Crystal; Symmetry; Case; Functional; Remark; Result; measured
In3Se2S2; R3m, no. 160; neutral In vacancy (site 2 of 4), simulation box of 28 atoms; DFT-r2SCAN; -; density of states within about 0.4 eV of the Fermi level 0.151 states/eV per atom; -
YbBr2; Pnnm; (010) surface, 6.8 Å film; TASK; 4f levels left out; ionization energy 7.88 eV; -
Pb2Sn2S3Se; P4mm; neutral Se-on-S antisite (site 1 of 3), 32-atom cell; DFT-HSE06; doubtful: the cells may differ in a second way, such as a distortion that only some of them made, so their differences needn't come from the stated change; theoretical widest gap near the Fermi level 0.328 eV; -
Ti2N2S; Cmc2_1, no. 36; -; DFT-PBEsol; -; volume 17.7 Å³/atom; -
Rb2AgCrCl6; P1, no. 1; -; DFT-r2SCAN; doubtful; net spin moment of the cell 9 μB; -
β-CsBiS2; -; (001) facet, film thickness 10.8 Å; DFT-PBEsol; -; surface energy 0.24 J/m2; -
TiCr2; Fd-3m, no. 227; substitutional Mo on the Ti site, 1 of 8 replaced; rev-vdW-DF2; -; density of states within about 0.4 eV of the Fermi level 0.728 states/eV per atom; -
beta-CuCNS; P6_3mc, no. 186; substitutional Fe on the Cu site, 1 of 8 replaced; DFT-PBEsol; -; "lattice constant a 3.759 Å; lattice constant c 10.85 Å; mean distance from the doped site to its nearest neighbour 1.865 Å; change in volume per atom -0.271 %"; -
pyrite-type SnO2; -; substitutional Mo on the Sn site, 12.5% Mo substitution; DFT-PBEsol; doubtful: the moment doesn't fit the electron count, so bands are partly filled on this k-mesh; "theoretical widest gap near the Fermi level 1.320 eV; theoretical gap between filled and empty levels 0.000 eV"; undoped SnO2 (rutile, P42/mnm): band gap = 3.62 eV (298 K)
UPS; P4/nmm, no. 129; (100) facet, film thickness 3.7 Å; DFT-PBEsol; -; net magnetic moment 0.88 μB/atom; -
HfZrN; P3m1, no. 156; -; PET-OMat-S (machine-learned potential); -; bulk modulus 152 GPa; -
TaMo2WSe8; Pmm2, no. 25; -; r²SCAN+D3(BJ); -; theoretical band gap 0.00 eV; -
scheelite-type CaMoO4; I4_1/a, no. 88; substitutional Ta on the Mo site, 1 of 8 replaced; DFT-HSE06; doubtful: the run may have ended in a false, metastable or unconverged electronic or spin state; "theoretical widest gap near the Fermi level 4.207 eV; theoretical gap between filled and empty levels 0.000 eV; largest spin moment on one atom 0.162 μB"; undoped CaMoO4 (tetragonal scheelite, I41/a): band gap = 4.5 eV (single crystal, optical absorption)
Sc3PdGa5; P31m, no. 157; neutral Sc vacancy, 27-atom supercell, referenced to the pure elements; DFT-r2SCAN; -; formation energy 3.28 eV; -
Sn5Ge2Si5; P1; neutral Ge-on-Sn antisite (site 2 of 5), 24-atom cell; DFT-PBEsol; -; theoretical gap between filled and empty levels 0.000 eV; -
BaPd6Ge4; P-6m2, no. 187; -; DFT-r2SCAN; -; density of states within about 0.4 eV of the Fermi level 0.411 states/eV per atom; -